Computed values

According to r²SCAN+SOC, trigonal ordered Pb2ZnSe2.5Te0.5 in #164 has a mean atomic volume of 26.4 A^3/atom. In experiments on TaS2 (P63/mmc), the volume is 19.18 Å³/atom (diffraction). According to optB88-vdW, orthorhombic tantalum disulfide (TaS2) in #42 (Cmm2 symmetry before relaxation) has a mean atomic volume of 19.8 A^3/atom. According to EAM (force field), Ta7Co6 in R-3m has a mean atomic volume of 14.6 A^3/atom. At the r²SCAN level, tetragonal TaCo2Al5 in #139 shows a mean atomic volume of 13.5 A^3/atom. At the GFN1-xTB (tight binding) level, rhombohedral RuCoNi2Si8 in #166 shows a mean atomic volume of 14.9 A^3/atom. According to rev-vdW-DF2, trigonal ordered AlTe0.25Se0.5S0.25 in #156 has a mean atomic volume of 25.8 A^3/atom. According to PBEsol, trigonal ordered Cd0.875Zn0.125S0.75Se0.25 in #156 has a mean atomic volume of 24.9 A^3/atom. Experiment gives TaO2 (I41/a) a volume of 11.31 Å³/atom (diffraction). At the LDA level, TaO2 in P-3m1 shows a mean atomic volume of 12.1 A^3/atom.